Calculated properties

According to MACE-MPA-0 (machine-learned potential), MgSc2SiO6 (R-3) has an elastic constant C44 of 75.70 GPa, a Poisson's ratio (Hill average) of 0.235, a longitudinal speed of sound in a polycrystal of 8.246 km/s, a transverse speed of sound in a polycrystal of 4.855 km/s and an elastic Debye temperature of 738.6 K.
According to r²SCAN+SOC, Mg2Pd3Sb (#164) (biaxial ε∥ = +1.2%, (0001) plane) (remark: doubtful) has an energy relative to the unstrained cell of 3.215 meV/atom.
According to GGA-PBEsol, Sr3STe2 (I4/mmm) (remark: doubtful) has an electron effective mass of 0.34 electron masses.
At the GGA-PBEsol level, Mg2PbGeN4 (Pmn21) (remark: without LO-TO splitting) shows a highest zone-center phonon of 695 cm⁻¹.
At the GGA-PBEsol level, TiSi2C3 (#25) shows a shear modulus (Hill average) of 87.56 GPa, a Young's modulus (Hill average) of 229.1 GPa, a Poisson's ratio (Hill average) of 0.308, a longitudinal speed of sound in a polycrystal of 9.546 km/s and a transverse speed of sound in a polycrystal of 5.028 km/s.
At the PBEsol+U level, EuAgSeF (#129) (+3% uniaxial deformation along [110], cell otherwise fixed) shows a largest spin moment on one atom of 6.740 μB.
At the GGA-PBEsol level, TaVGa (Imma) shows a density of states within about 0.2 eV of the Fermi level of 0.733 states/eV per atom, a shear modulus (Hill average) of 107.8 GPa, a Young's modulus (Hill average) of 273.1 GPa, a Poisson's ratio (Hill average) of 0.267, a longitudinal speed of sound in a polycrystal of 5.486 km/s and a transverse speed of sound in a polycrystal of 3.094 km/s.
According to GGA-PBEsol, Y2S3 (#12) has a volume of 25 Å³ per atom. In the lab, Y2S3 (P21/m) shows a volume of 23.57 Å³/atom (293 K, diffraction).
At the PET-OMAD-S (machine-learned potential) level, BeZnTe2 (#160) shows a volume of 25 Å³ per atom.
According to HSE, LaCuZnAl2 (#119) has a density of states within about 0.2 eV of the Fermi level of 0.346 states/eV per atom, a shear modulus (Hill average) of 44.73 GPa, a Young's modulus (Hill average) of 112.4 GPa, an elastic constant C11 of 152.7 GPa, an elastic constant C12 of 27.88 GPa and an elastic constant C13 of 51.65 GPa.
At the mTASK level, BaSrSn2Se6 (#38) shows a density of states within about 0.2 eV of the Fermi level of 0.159 states/eV per atom.
According to GGA-PBEsol, CaOF (#12) has a theoretical band gap of 3.7 eV.